Computed values

Task: estimate the rVV10 result for Sn3Cl8 (P21/c).
Answer: volume 27 Å³ per atom

Task: estimate the PBEsol+D3 result for SrZnSi2O6 (R-3).
Answer: volume 12 Å³ per atom

Task: estimate the SevenNet-l3i5 (machine-learned potential) result for BaCdBiCl (P4/nmm).
Answer: volume 32 Å³ per atom

Task: estimate the r²SCAN result for PdCd (Pm-3m).
Answer: volume 17 Å³ per atom
Experiment gives PdCd (P4/mmm) a volume of 16.64 Å³/atom (diffraction).